Simulation summary

Q: What does SCAN give for tetragonal Sr$_2$TiSnO$_6$ in I4/m, #87?
A: The calculated E$_g$^dir is 3.490 eV.

Q: What does PBE0@PBE give for the (001) facet of Ruddlesden-Popper barium orthoplumbate (film 6.6 angstroms in thickness)?
A: The calculated bandgap is 3.29 eV.
When bulk Ba2PbO4 (tetragonal, I4/mmm) is measured, the band gap is 1.7 eV (powder).

Task: estimate the optB88-vdW result for a sheet of Pb2SeS (remark: doubtful: the cell and its end members may not have kept one structure).
Answer: ΔE$_{mix}$ vs. isostructural 2D PbSe and 2D PbS 10.39 meV per atom

Task: estimate the PBEsol result for the (110) surface of Sc3In2N5 in I4/mmm (6.8 Å film).
Answer: valence band maximum below the vacuum level 4.16 eV

Task: estimate the MACE-MPA-0 (machine-learned potential) result for orthorhombic Cd$_2$HfO$_4$ in Pbam, #55.
Answer: arithmetic mean of the Voigt and Reuss shear moduli 42.68 GPa, VRH Young's modulus 110.0 GPa and ω$_{max}$(Γ) of the simulation cell 630.5 cm^-1

Task: estimate the WC result for the (001) facet of orthorhombic HfTa$_2$Si$_6$ in C222, #21 (film 6.6 angstroms in thickness).
Answer: vacuum work function 4.05 eV

Q: What does PBE+D3(BJ) give for an isolated sheet of CdI2-type titanium ditelluride (number of layers: 5)?
A: The density of electronic states g(E) within roughly 0.2 eV on either side of the Fermi level is 0.484 states/eV per atom.

Task: estimate the r2SCAN+D3(BJ)-ATM result for Ti4N4Cl3Br in Fmm2.
Answer: volume 17.2 A^3/atom

Q: What does PBEsol give for a neutral zinc vacancy (site 1 of 2) in triclinic Zn$_2$GaAl$_3$O$_8$ in P1, #1 (28-atom simulation cell)?
A: The net μ$_{spin}$ per cell is 2 μB and the largest atomic spin magnetic moment is 0.406 μB.

Task: estimate the HSEsol result for Si substituting for Ge in Mg2TiGeO6 in R3 (1 in 4).
Answer: calculated largest E$_g$ near the Fermi energy 5.019 eV and calculated HOMO-LUMO gap 5.019 eV

Task: estimate the PBE+D3 result for a neutral As vacancy in Mg3PAs in Pmm2 (30-atom cell) (remark: doubtful: a missing or small moment may come from starting with too little spin, or none).
Answer: net μ$_{spin}$ per cell 0.000 μB and largest atomic spin magnetic moment 0.000 μB

Q: What does PET-MAD-S 1.6 (machine-learned potential) give for the (110) surface of Hf2TaNbC4 in P4/mmm (11.4 Å film)?
A: The surface energy is 1.62 J/m2.

Q: What does HSE06@PBE give for the (10-11) surface of α-Al2O3 in R-3c (9.9 Å film)?
A: The calculated bandgap is 5.44 eV.
In the lab, bulk Al2O3 (hR10, R-3c) shows a band gap of 8.7 eV (ceramic, >99% purity).

Task: estimate the PBEsol result for Fe4Ni in Fmmm.
Answer: lattice parameter along the a axis 2.836 angstrom, unit-cell parameter b 3.904 angstrom, cell length c 19.57 angstrom, ρ 8.649 g/cm^3, mean nearest-neighbor separation 2.409 angstrom and separation of the closest pair of atoms 2.407 angstrom

Q: What does PBE+D2 give for NbMoN2 in P-6m2?
A: The density of electronic states g(E) within roughly 0.2 eV on either side of the Fermi level is 0.449 states/eV per atom and the mean magnitude of the group velocity on the Fermi surface is 3.977 10⁵ m/s.

Q: What does r2SCAN+rVV10 give for SeS in P4/mmm (remark: doubtful: it includes the strain energy of another functional's geometry)?
A: The ΔE$_{mix}$ vs. Cmmm S and Cmmm Se is 6.658 meV per atom.

Task: estimate the PBE result for a neutral Al-on-Ni antisite in NiCuAl2 in P4/mmm (32-atom cell, from the pure elements).
Answer: formation enthalpy 2.46 eV

Task: estimate the PW91 result for the (11-20) surface of CdPb in P-6m2 (10.2 Å film) (remark: doubtful).
Answer: density of electronic states g(E) within roughly 0.2 eV on either side of the Fermi level 0.464 states/eV per atom

Task: estimate the MACE-MPA-0 (machine-learned potential) result for the (001) facet of orthorhombic NiFe in Pmma, #51 (film 4.3 angstroms in thickness).
Answer: surface energy 1.98 J/m2

Q: What does PET-MAD-S 1.6 (machine-learned potential) give for monoclinic SnGe$_2$Si$_5$C$_4$ in Pm, #6?
A: The E$_{form}$ is 0.62 eV atom⁻¹.

Task: estimate the PBE result for a (0001) film of GaP (about 13 Å thick, with Al for the outermost Ga).
Answer: density of electronic states g(E) within roughly 0.2 eV on either side of the Fermi level 0.646 states/eV per atom

Task: estimate the r²SCAN result for tantalum-site tungsten (3-fold site) in hexagonal ordered Ta$_{0.5}$Nb$_{0.5}$N in P$\bar{6}$, #174 (16.7% W doping).
Answer: density of electronic states g(E) within roughly 0.4 eV on either side of the Fermi level 0.176 states/eV per atom

Q: What does LDA give for the (100) facet of orthorhombic NbNi$_3$ in Pmmn, #59 (film 8.4 angstroms in thickness)?
A: The density of electronic states g(E) within roughly 0.2 eV on either side of the Fermi level is 0.724 states/eV per atom.

Q: What does PBEsol give for the (001) surface of KNaTe in Pnma (9.2 Å film)?
A: The valence band maximum below the vacuum level is 3.49 eV.